Simulation summary

r2SCAN gives Sn substituting for Nb in HfTaNbC3 (space group I4mm) (1 in 5) a density of states N(E) averaged over approximately E<sub>F</sub> ± 0.4 eV of 0.274 states/eV per atom.
WC gives β-LiAg (space group #221) (remark: doubtful) a density of states N(E) averaged over approximately E<sub>F</sub> ± 0.4 eV of 0.260 states/eV per atom.
PBE predicts that TaNb<sub>2</sub>V<sub>3</sub>N<sub>6</sub> (space group #174) has a density of states N(E) averaged over approximately E<sub>F</sub> ± 0.4 eV of 0.247 states/eV per atom.
PBEsol gives a neutral S-site vacancy in TaSnS<sub>2</sub> (space group #194) (32 atoms per supercell) a density of states N(E) averaged over approximately E<sub>F</sub> ± 0.4 eV of 0.334 states/eV per atom.
PBE predicts that CoNi<sub>3</sub>Si<sub>8</sub> (space group #47) (remark: doubtful) has a density of states N(E) averaged over approximately E<sub>F</sub> ± 0.4 eV of 0.190 states/eV per atom.
PBE gives Ga substituting for Si in C40 TaSi2 (space group P6222) (5.56% Ga) a density of states N(E) averaged over approximately E<sub>F</sub> ± 0.4 eV of 0.289 states/eV per atom.
optB86b-vdW predicts that Zr<sub>2</sub>NbMoN<sub>4</sub> (space group #25) has a density of states N(E) averaged over approximately E<sub>F</sub> ± 0.4 eV of 0.383 states/eV per atom.
PBE gives a Bi-for-Si substitution in Si<sub>4</sub>Ge<sub>3</sub>C (space group #215) (site fraction 1/16) a density of states N(E) averaged over approximately E<sub>F</sub> ± 0.4 eV of 0.157 states/eV per atom.
r2SCAN predicts that PtNi3Si4 (space group R3) has a density of states N(E) averaged over approximately E<sub>F</sub> ± 0.4 eV of 0.346 states/eV per atom.
PBEsol gives a Zn-for-Si substitution (site 1 of 4) in Ti<sub>3</sub>IrSi<sub>4</sub> (space group #6) (site fraction 1/16) a density of states N(E) averaged over approximately E<sub>F</sub> ± 0.4 eV of 0.543 states/eV per atom.
r2SCAN gives fcc titanium a density of states N(E) averaged over approximately E<sub>F</sub> ± 0.4 eV of 1.551 states/eV per atom, an intraband plasma frequency ω<sub>p</sub> (isotropic average) of 5.656 eV and a directionally averaged resistivity–mean free path product of 5.915 10⁻¹⁶ Ω m². In experiments on Ti (P63/mmc), the plasma energy is 2.52 eV (Drude fit by eye to infrared optical constants).
r²SCAN+D3(BJ) gives a neutral In vacancy in Au3Ag3In2 (space group P2) (32-atom cell) (remark: doubtful) a density of states N(E) averaged over approximately E<sub>F</sub> ± 0.4 eV of 0.262 states/eV per atom.
SCAN gives a Ta-for-Hf substitution in C15 HfV<sub>2</sub> (space group #227) (site fraction 1/8) a density of states N(E) averaged over approximately E<sub>F</sub> ± 0.4 eV of 1.913 states/eV per atom.
PBEsol predicts that a neutral Au-site vacancy (6-fold site) in Au<sub>2</sub>S<sub>3</sub>I (space group #166) (24 atoms per supercell) (remark: doubtful) has a density of states N(E) averaged over approximately E<sub>F</sub> ± 0.4 eV of 0.262 states/eV per atom.
PBEsol predicts that HfMoCo<sub>4</sub> (space group #216) has a density of states N(E) averaged over approximately E<sub>F</sub> ± 0.4 eV of 1.603 states/eV per atom.
PBEsol gives a neutral Ta-site vacancy in TaWC (space group #156) (27 atoms per supercell) a density of states N(E) averaged over approximately E<sub>F</sub> ± 0.4 eV of 0.430 states/eV per atom.
PBEsol predicts that a Ge-for-Al substitution in MnInAl (space group #69) (dopant: Ge, 12.5%) has a density of states N(E) averaged over approximately E<sub>F</sub> ± 0.4 eV of 0.629 states/eV per atom, a spin polarization around the Fermi energy of -12.82 %, a total magnetization of the cell of 11.37 Bohr magnetons and a maximum spin magnetic moment on a single atom of 1.740 Bohr magnetons.
LDA predicts that a neutral Si-site vacancy (next to 4 C) in ordered SnSi<sub>1.5</sub>Ge<sub>0.5</sub>C<sub>2</sub> (space group #156) (40 atoms per supercell) has a density of states N(E) averaged over approximately E<sub>F</sub> ± 0.4 eV of 0.143 states/eV per atom.
LDA gives a neutral Mo vacancy in ZrMoSi (space group Fmmm) (24-atom cell) a density of states N(E) averaged over approximately E<sub>F</sub> ± 0.4 eV of 0.690 states/eV per atom.
r2SCAN predicts that Hf substituting for Ti in Ti2NbAl9 (space group C2/m) (1 in 6) has a density of states N(E) averaged over approximately E<sub>F</sub> ± 0.4 eV of 0.316 states/eV per atom.
LAK gives Ru<sub>2</sub>Co<sub>5</sub>Ge<sub>2</sub>Si<sub>2</sub> (space group #156) a density of states N(E) averaged over approximately E<sub>F</sub> ± 0.4 eV of 0.690 states/eV per atom, a spin polarization around the Fermi energy of -31.07 % and a maximum spin magnetic moment on a single atom of 2.125 Bohr magnetons.
PBEsol predicts that Ti<sub>2</sub>VTa<sub>2</sub>C<sub>5</sub> (space group #166) has a density of states N(E) averaged over approximately E<sub>F</sub> ± 0.4 eV of 0.332 states/eV per atom.
PBE gives LuCoGa<sub>5</sub> (space group #123) a density of states N(E) averaged over approximately E<sub>F</sub> ± 0.4 eV of 0.336 states/eV per atom.
r2SCAN gives Ga substituting for Ge in PdNiGeSi (space group Pmn21) (1 in 8) a density of states N(E) averaged over approximately E<sub>F</sub> ± 0.4 eV of 0.265 states/eV per atom.
rVV10 predicts that a Bi-for-Ta substitution (6-fold site) in ordered WTaS<sub>1.5</sub>Te<sub>1.5</sub>Se (space group #156) (dopant: Bi, 25%) has a density of states N(E) averaged over approximately E<sub>F</sub> ± 0.4 eV of 0.475 states/eV per atom.
PBEsol gives a Ga-for-Ni substitution (next to 8 Fe and 4 Pt) in Fe<sub>4</sub>CoPtNi<sub>2</sub> (space group #123) (site fraction 1/8) a density of states N(E) averaged over approximately E<sub>F</sub> ± 0.4 eV of 0.899 states/eV per atom, a spin polarization around the Fermi energy of -25.15 %, a total magnetization of the cell of 52.21 Bohr magnetons and a maximum spin magnetic moment on a single atom of 2.582 Bohr magnetons.
RPBE gives a Ta-for-vanadium substitution in C15 ZrV<sub>2</sub> (site fraction 1/16) (remark: doubtful) a density of states N(E) averaged over approximately E<sub>F</sub> ± 0.4 eV of 1.791 states/eV per atom.
r2SCAN gives Zn substituting for Si (site 1 of 5) in W4GeSi7 (space group Amm2) (1 in 21) a density of states N(E) averaged over approximately E<sub>F</sub> ± 0.4 eV of 0.209 states/eV per atom.
PBE predicts that a neutral Ir-site vacancy in RuIr (space group #187) (36 atoms per supercell) has a density of states N(E) averaged over approximately E<sub>F</sub> ± 0.4 eV of 0.938 states/eV per atom.
PBEsol predicts that a Co-for-Ru substitution (site 3 of 5) in MoRu<sub>4</sub> (space group #187) (dopant: Co, 12.5%) has a density of states N(E) averaged over approximately E<sub>F</sub> ± 0.4 eV of 0.982 states/eV per atom, a spin polarization around the Fermi energy of -2.31 % and a maximum spin magnetic moment on a single atom of 1.168 Bohr magnetons.
optB86b-vdW gives a Ga-for-Sn substitution (4-fold site) in Sn<sub>5</sub>C<sub>3</sub> (space group #215) (site fraction 1/20) (remark: doubtful) a density of states N(E) averaged over approximately E<sub>F</sub> ± 0.4 eV of 0.311 states/eV per atom.
LDA gives a neutral Si-on-Pd antisite (11-fold site) in TiPtPd2Si4 (space group Pm) (32-atom cell) a density of states N(E) averaged over approximately E<sub>F</sub> ± 0.4 eV of 0.362 states/eV per atom.